DFT results

According to DFT-LDA, tetragonal CsRbTe (P42/mmc) has a cell volume per atom of 49.2 Å^3/atom.

According to r2SCAN+D3(BJ), monoclinic Sb2SO6 (C2/c) has a cell volume per atom of 13.8 Å^3/atom.

According to HSE06 hybrid DFT, orthorhombic LaLuIr4B4N2 (Cmmm) has a cell volume per atom of 12.3 Å^3/atom.

According to DFT (PBEsol), orthorhombic ordered Rb0.5K0.5CuO (Amm2) has a cell volume per atom of 22.2 Å^3/atom.

According to LAK, tetragonal Ti2TaRh (P4/mmm) has a cell volume per atom of 16.7 Å^3/atom.

According to DFT (PBEsol), orthorhombic Ti4ZnCoN2 (Amm2) (-1.2% biaxial strain in the (010) plane) has a cell volume per atom of 11.5 Å^3/atom.

At the MS-PBEl level, rhombohedral BaHfBi2 (R-3m) (+2% biaxial strain in the (0001) plane) shows a cell volume per atom of 34.6 Å^3/atom.

According to HSE06 hybrid DFT, hexagonal LaInO3 (P63/mmc) (-2% uniaxial strain along [11-20]) has a cell volume per atom of 15.5 Å^3/atom. In the lab, unstrained LaInO3 (Pnma) shows a volume of 13.97 Å³/atom (295 K, diffraction).